Calculated properties

crystal	symmetry	case	functional	remark	volume per atom [Å³/atom]	experiment
Ga2SeTe2	Cc	(010)-plane biaxial strain: -1%	PBEsol	-	28.5	-
MnFeNiGa	F-43m	at 5 GPa	HSE06	doubtful	12.5	-
AuAgSn	Imm2	-	r2SCAN	-	21.7	-
Ta2AlC MAX phase	P63/mmc	-	HSE06	-	14.2	-
KZrAsO5	C2/c	-	PBEsol	-	14.5	-
V2Pd	Fmmm	-	optB88-vdW	-	14.0	-
Ag3Cd2BiO6	C2/m	(010)-plane biaxial strain: -2%	mBEEF	-	15.8	-
Pt4SiGe3	Cm	-	PET-OMAD-S (machine-learned potential)	-	16.8	-
Ga2AlP2As	Cm	uniaxially strained by +1.6% along [100]	GFN1-xTB (tight binding)	-	22.6	-
HfTi5Mo2Ga4	C2/m	-	HSE06	-	16.0	-
In2BiSb3Te2	P1	-	PET-OMat-S (machine-learned potential)	-	32.4	-
Ta3S	Pm-3n	-	LDA	-	15.6	-
NiAlGe	F-43m	uniaxially strained by +0.8% along [110]	r2SCAN	-	14.6	-
Sr2Sc3InO8	Cm	-	PBEsol	-	12.6	-
VPt3	Pm-3m	uniaxially strained by -1% along [111]	PBEsol	-	14.4	unstrained VPt3 (Pm-3m): volume = 14.49 Å³/atom (diffraction)
Co2HfGa	P4/mmm	-	MACE-MPA-0 (machine-learned potential)	-	13.6	-
CaCo2SiSn	I4mm	-	r2SCAN+rVV10	-	16.9	-
HgZn3SeTe3	R3m	at 2 GPa	r2SCANh	-	27.6	-
SrAg5	P6/mmm	-	r2SCAN	-	21.6	volume = 21.29 Å³/atom (diffraction)
Au3P2	P-4m2	-	MACE-MPA-0 (machine-learned potential)	-	18.5	-
2H-BaNiO3	P63/mmc	uniaxially strained by -3% along [0001]	r2SCAN+rVV10	-	12.7	unstrained BaNiO3 (P63/mmc): volume = 13.20 Å³/atom (diffraction)
Ga2Al5InN8	Pm	-	r2SCAN	-	11.2	-
rock-salt InP	Fm-3m	-	LDA	-	19.8	InP (F-43m): volume = 25.03 Å³/atom (diffraction)
α-VIr	Cmmm	-	PET-MAD-S 1.6 (machine-learned potential)	-	13.6	volume = 13.67 Å³/atom (diffraction)